When BaSr2Zr3O9 [P-3m1] is calculated with SevenNet-0 (machine-learned potential), the volume is 15.0 Å³/atom.
When AlFeBi2O6 [I4/m, No. 87] is calculated with LDA, the volume is 10.4 Å³/atom.
We ran r²SCAN on yttrium niobate [P21/c, No. 14] and found that its volume is 13.1 Å³/atom. In experiments on YNbO4 (C2/c), the volume is 12.22 Å³/atom (diffraction).
We ran GGA-PBE on ordered Mg0.5Cd0.5S [R3m, No. 160] (-2% equibiaxial strain in (0001)) and found that its volume is 23.9 Å³/atom.